formula & space group & system & functional & remark & result & lab value \\
\hline
Cs8Mo3O12(AsO4) & P-1 & - & r2SCAN+U & the magnetic order is undecided & magnetic moment 0.0 μ_B/atom & - \\
TlBa6Ru2Nb3O18 & P-3m1 & - & r2SCAN+rVV10 & - & calculated band gap 0.0 eV & - \\
RbInTe₂ & I4/mcm, no. 140 & - & hybrid DFT (HSE06) & - & calculated lowest direct bandgap 2.18 eV; calculated fundamental gap including spin–orbit effects 1.63 eV & - \\
Ag3SiO4 & C2/c & - & DFT (r2SCAN) & the magnetic order is undecided & largest site-resolved magnetic moment 0.12 μ_B; magnetisation μ_0M 0.07 T; absolute value of the spin polarization at E_F 18 %; energy of the lowest non-ferromagnetic order relative to the ferromagnetic state 2 meV per magnetic atom & - \\
Fe8Co16Sn7P & Fm-3m & - & DFT (r2SCAN) & - & ΔH_f -0.1 eV per atom & - \\
dolomite-type MnSn(BO₃)₂ & - & - & r2SCAN+U & - & largest site-resolved magnetic moment 4.33 μ_B; magnetisation μ_0M 0.00 T; energy of the lowest non-ferromagnetic order relative to the ferromagnetic state -1 meV per magnetic atom & saturation moment per atom = 0.502 μB (powder, in a saturating field, 1.8 K, saturation magnetization in fields up to 14 T) \\
Ba₄Ir₃Si₂₀ & Pm3̄n, no. 223 & (1 1 0) surface & DFT (r2SCAN) & - & specific surface energy 0.9 J/m² & - \\
Li₂Mg₃ZrO₆ & Fddd, no. 70 & - & hybrid DFT (HSE06) & - & magnetic moment 0.0 μ_B/atom & - \\